Calculated properties

Compound & Symmetry & Method & Remark & Volume [Å³/atom] & lab value \\
\hline
AuRbK$_{2}$Br$_{2}$ & Imm2 & BEEF-vdW & - & 42 & - \\
InAlPAs & Pmn21 & PET-OMat-S (machine-learned potential) & - & 25 & - \\
NbTe$_{4}$ (niobium tetratelluride) & P4/mcc & PET-OMAD-S (machine-learned potential) & - & 29 & volume = 27.67 Å³/atom (diffraction) \\
VNbHf$_{2}$N$_{4}$ & Cm & r2SCAN meta-GGA & - & 11 & - \\
SnBa$_{5}$S$_{6}$ & C2/m & SOGGA & - & 30 & - \\
Be$_{2}$MgP$_{2}$ & P$\bar{3}$m1 & SevenNet-0+D3(BJ) (machine-learned potential) & - & 14 & - \\
suredaite (SnPbS$_{3}$) & - & GGA-PBEsol & - & 23 & - \\
Na$_{2}$K$_{3}$RbAs$_{2}$ & P3m1 & r²SCAN+rVV10 & - & 33 & - \\
HgZrS$_{2}$ & R$\bar{3}$m & GGA-PBEsol & doubtful: it relaxed to a cell whose proportions differ from the given one's by over 8% & 24 & - \\
TaCo8 & I4/mmm & r2SCAN meta-GGA & - & 11 & - \\
CuPdV$_{3}$ & I4mm & MACE-MPA-0 (machine-learned potential) & - & 13 & - \\
Bi$_{3}$AgTe$_{4}$ & I4/mmm & r²SCAN+D3(BJ)-ATM & - & 31 & - \\
Zr2WSi2 & P4/mbm & r²SCAN+SOC & - & 17 & - \\
AuBa$_{2}$ & Fd$\bar{3}$m & GGA-PBEsol & - & 47 & - \\
tetragonal perovskite cesium strontium chloride & - & HSE06 hybrid DFT & - & 36 & - \\
Sr2CaAg3 & P-3m1 & PET-OMAD-S (machine-learned potential) & - & 27 & - \\